First-principles data

At the HSE level, Rb2I3BrF2 in I4mm, No. 107 shows a calculated band gap of 2.01 eV. At the M05 level, CdCu2SiSe4 in Pmn21, No. 31 shows a calculated band gap of 2.59 eV. According to HSE, Ga4In3P6As in R3m, No. 160 ((0001) in-plane biaxial strain of +1%) has a calculated band gap of 1.46 eV. According to HSE06+D3, C6F8O4 in P-1, No. 2 (uniaxial strain ε = -3% along [100]) has a calculated band gap of 4.32 eV. According to HSE, AuKSe in Cmcm, No. 63 has a calculated band gap of 2.79 eV. At the LAK level, Ti4CrMoPt2 in P4/mmm (on the lattice of Ti4CrMoCo2) shows a calculated band gap of 0.00 eV. At the DSH level, C18H12Br4 in P-1 (remark: doubtful: the k-mesh, or the interpolation on it, may be too coarse) shows a calculated band gap of 2.43 eV. According to GGA-PBEsol, BaEr2CoO5 in Immm has a calculated band gap of 0.00 eV. According to r²SCAN, Pb2SnS3 in I4/mmm has a calculated band gap of 0.16 eV. At the HSE level, In3AlMo2Sc in Cm, No. 8 shows a calculated band gap of 0.00 eV. At the evGW@r2SCAN level, In3LiSb2Te2 in P-4m2, No. 115 shows a calculated band gap of 1.07 eV. According to HSEsol, AgSbSeS in R3m, No. 160 has a calculated band gap of 0.44 eV. At the evGW@r2SCAN level, β-SnS in Cmcm (-1% biaxial strain in the (010) plane) shows a calculated band gap of 0.58 eV. As measured, unstrained SnS (orthorhombic layered, Pnma) has a band gap of 1.15 eV (80 K, optical absorption). According to r²SCAN, Cr2CaS4 in P2/m, No. 10 (collinear up-up-down state) has a calculated band gap of 1.36 eV. According to r²SCAN, sodium trichloride in R-3m, No. 166 has a calculated band gap of 2.40 eV. According to BEEF-vdW, CuPtCo5 in I4mm, No. 107 has a calculated band gap of 0.00 eV. At the optB88-vdW level, monoclinic tetrathiafulvalene (C6H4S4) shows a calculated band gap of 1.35 eV. At the HSE06+D3(BJ) level, C10H8I2N2Pt in C2/c, No. 15 (at 4 GPa) shows a calculated band gap of 2.18 eV. At the TASK level, C20H10Cl8O4 in P-1, No. 2 shows a calculated band gap of 2.67 eV. According to HSE, Ni2Fe3 in R-3m, No. 166 has a calculated band gap of 0.00 eV. According to HSE, V2ScB6 in P6/mmm, No. 191 (P6/mmm site ordering, fraction of unlike pairs = 50%) has a calculated band gap of 0.00 eV. According to HSE, BiInCdTe in R3m, No. 160 (lattice fixed to that of CdInSbTe) has a calculated band gap of 0.00 eV. According to HSE06+D3, C4H12Si in Pnma, No. 62 has a calculated band gap of 7.20 eV. At the LDA level, MnGe in P213 (spins up-up-down-down) shows a calculated band gap of 0.00 eV. Measurements on MnGe (P213) find a band gap of 0 eV (a metal, no gap). At the evGW0@r2SCAN level, Ga5H9 in I4mm (at 1 GPa) shows a calculated band gap of 4.28 eV. At the HSE12s level, CdBa2Sb2 in Cmc21, No. 36 shows a calculated band gap of 1.02 eV. According to HSE06+D3(BJ), MoWTa2Se8 in P-6m2, No. 187 (ε = +1.6% along [11-20], all other strain components zero) has a calculated band gap of 0.00 eV. According to GGA-PBEsol, Cu4Ag3Pt in Pmm2, No. 25 ((100) in-plane biaxial strain of +0.5%) has a calculated band gap of 0.00 eV. At the HSE level, Zn4Pb2SSe5 in Cm, No. 8 shows a calculated band gap of 1.94 eV. At the rVV10 level, CoSrSb in P63/mmc, No. 194 (lattice fixed to that of SrPdSb) shows a calculated band gap of 0.00 eV. At the v2-sregTM level, MoRu6 in C2/m shows a calculated band gap of 0.00 eV. At the r2SCAN+rVV10 level, Pt5AgNi in R3m, No. 160 shows a calculated band gap of 0.00 eV.